First-principles data

ordered Zr₀.₅Hf₀.₅O₂ (space group P2/c, #13), (001) slab, film 10.6 angstroms in thickness by DFT (PBEsol) → theoretical smallest direct gap 3.332 eV
ordered W₀.₅Mo₀.₅Se₂ (space group Pmmn, #59), ultrathin sheet, number of layers: 2 by PBE+D3(BJ) → theoretical smallest direct gap 1.314 eV; vs measured: bulk W0.5Mo0.5Se2 (alloy, P63/mmc): smallest direct gap = 1.56 eV (optical absorption at room temperature)
HfO₂ (space group P4₂/nmc, #137), (100) slab, film 10.7 angstroms in thickness by HSE06@PBE → theoretical smallest direct gap 5.591 eV; vs measured: bulk HfO2 (phase not stated): smallest direct gap = 5.9 eV
MoO₃-II, ultrathin sheet, 1 monolayer by HSE06@PBE → theoretical smallest direct gap 4.153 eV; vs measured: MoO3 (orthorhombic alpha-MoO3, Pnma): smallest direct gap = 3.2 eV (nanostructure, diffuse reflectance spectroscopy)
Pb₂SnSe₂Te (space group Imm2, #44), (100) slab, film 8.7 angstroms in thickness by hybrid DFT (HSE06) → theoretical smallest direct gap 1.091 eV
La₃SiI₅ (space group P1̄, #2) by hybrid DFT (HSE06) → theoretical smallest direct gap 0.918 eV
CaMgTe₂ (space group P3m1, #156) by LAK → theoretical smallest direct gap 3.086 eV
InSe (space group R3m, #160) by HSE03 → theoretical smallest direct gap 0.891 eV; vs measured: smallest direct gap = 1.35 eV (rhombohedral)
In5GaSe6 (space group Cm) by HSE06@PBE → theoretical smallest direct gap 0.919 eV
ordered RbCl₀.₅Br₀.₅ (space group P4/mmm, #123), (110) slab, film 5.8 angstroms in thickness by DFT (r2SCAN) → theoretical smallest direct gap 4.696 eV
PbZnO2 (space group P4mm), sheet, 1 layer by DFT (PBE) → theoretical smallest direct gap 3.248 eV
ordered PbS₀.₈Se₀.₂ (space group C2/m, #12) by DFT (r2SCAN) → theoretical smallest direct gap 0.698 eV